Task: estimate the HSE result for Lu3Au3Sb4 in I-43d.
Answer: calculated band-gap energy 0.98 eV

Q: What does HSE give for the barium tantalum oxide BaTa₆O₁₆ in Amm2?
A: The calculated band-gap energy is 3.77 eV.

Q: What does HSE give for the lithium magnesium hafnium nitride Li₂Mg₂Hf₃N₆ in R3̄m?
A: The calculated band-gap energy is 2.41 eV.

Task: estimate the DD-RSH-CAM with spin-orbit coupling result for the calcium cadmium arsenide Ca₂CdAs₂ in Cmc2₁.
Answer: calculated band-gap energy 1.65 eV
When Ca2CdAs2 (Cmc21) is measured, the band gap is 1.0 eV (UV/vis absorption).